Simulation summary

According to DFT (PBE), magnesium germanium nitride (MgGeN₂) (R-3m) has a bulk modulus of 177 GPa. According to DFT (PBE), InAgPCl (P3m1) (+3% biaxial strain in the (10-10) plane) has a c-axis lattice parameter of 7.298 Å, a density of 4.248 g/cc, an average nearest-neighbor distance of 2.498 Å, a minimum distance from Cl to its nearest neighbors of 2.634 Å, a maximum first-shell Cl–neighbour separation r_max of 2.994 Å and a lattice strain Δd/d0 of the (10-10) planes of -2.098 %. At the MACE-MPA-0 (machine-learned potential) level, Co₃Ti₃Ge₂Si (P-6) shows a stiffness matrix element C44 of 106.7 GPa, a Poisson's ratio (Voigt–Reuss–Hill average) of 0.324, a longitudinal wave speed cL in a polycrystal of 6.412 km s⁻¹, an isotropic aggregate VS of 3.269 km s⁻¹ and a Debye characteristic temperature from elastic data of 457.6 K. At the DFT (PBE) level, Cd₂SeTe (R3m) shows a cell volume per atom of 33.0 Å3/atom. According to rev-vdW-DF2, MoReSe4 (P-6m2) has a magnetization M of 0.06 Bohr magnetons per atom. Experiment gives unstrained Ba2YNbO6 (Fm-3m) a highest zone-centre phonon of 806 cm⁻¹ (powder, Raman). According to MACE-MPA-0 (machine-learned potential), BYNO (Ba₂YNbO₆) (Fm-3m) (-1.5% uniaxial strain along [111]) (remark: without LO-TO splitting) has a maximum zone-center phonon frequency (no LO-TO splitting) of 777 1/cm. According to DFT (PBEsol), Na2FBr (R-3m) has a cell volume per atom of 18.8 Å3/atom. As measured, SrRuO3 (Pnma) has a saturation moment per atom of 0.32 μB. According to DFT-LDA, cubic SRO (remark: not the ground state; doubtful) has a magnetization M of 0.04 Bohr magnetons per atom. According to PBE+U, Ag₆Cr₇O₁₄ (R-3) has a cell volume per atom of 12.0 Å3/atom. According to DFT (r2SCAN), Sc₂MgO₄ (I4/mmm) has a density of 3.919 g/cc, an average nearest-neighbor distance of 1.890 Å, a cell parameter a of 3.727 Å, a c-axis lattice parameter of 10.87 Å and an average distance from the Sc site to the atoms in its nearest-neighbour shell of 1.911 Å. According to DFT (PBEsol), InGa2P3 (I-4m2) has a cell volume per atom of 21.8 Å3/atom. According to DFT-LDA, InBAsP (Pmm2) (remark: without LO-TO splitting) has a maximum zone-center phonon frequency (no LO-TO splitting) of 612 1/cm. According to PET-OMat-S (machine-learned potential), Ta₄ZrC₅ (C2/m) (+2.4% biaxial strain in the (001) plane) has a cell volume per atom of 11.9 Å3/atom. According to GFN1-xTB (tight binding), WNbSe₄ (Cm) has a density of states N(E) averaged over approximately EF ± 0.2 eV of 0.641 states/eV per atom. According to PBE+U, Os₁₂Eu₂As₇ (P-6) has a magnetization M of 0.64 Bohr magnetons per atom. At the MACE-MPA-0 (machine-learned potential) level, CaF2-type nickel disilicide (+1.2% biaxial strain in the (001) plane) shows a lowest optical-branch frequency at the BZ center (negative for an imaginary mode) of 253.9 1/cm. According to DFT (PBEsol), half-Heusler SnPtMn (at 12 GPa) has a lowest optical-branch frequency at the BZ center (negative for an imaginary mode) of 198.7 1/cm. At the LAK level, a two-dimensional structure of MoSeTe shows an electron affinity χ of 3.90 eV. At the MACE-MPA-0 (machine-learned potential) level, Zn₅S₂SeTe₂ (R3m) shows a lowest optical-branch frequency at the BZ center (negative for an imaginary mode) of 29.50 1/cm. At the DFT (PBE) level, SrAl6HfO12 (C2) (+1.5% biaxial strain in the (001) plane, other dimensions held) shows an average nearest-neighbor distance of 1.815 Å, a minimum distance from O to its nearest neighbors of 1.708 Å and a maximum first-shell O–neighbour separation r_max of 1.859 Å. According to DFT (PBE), CaBe2Ge2-type Pt₂SrAs₂ (-0.75% uniaxial strain along [100]) has a c-axis lattice parameter of 9.977 Å, a density of 10.16 g/cc, an average nearest-neighbor distance of 2.708 Å, a minimum distance from As to its nearest neighbors of 2.520 Å, a maximum first-shell As–neighbour separation r_max of 2.612 Å and a mean lateral strain ε_lat of 0.281 %. At the DFT (PBEsol) level, LiLu4AlS8 (F-43m) (on the lattice of LiLu4AlSe8) shows a calculated electronic band gap of 1.22 eV. At the DFT (PBE) level, L12 Pt₃Pd (+2.4% shear strain between [110] and [001]) shows a density of states N(E) averaged over approximately EF ± 0.2 eV of 1.865 states/eV per atom, an elastic strain energy of 1.931 meV per atom and a shearing stress (τ) of 1.755 GPa. According to DFT-LDA, CoLuTeSe (P3m1) (on the lattice of ScCoTeSe) has an average nearest-neighbor distance of 2.513 Å and an average nearest-neighbor distance at the 7-coordinate Lu site of 2.815 Å.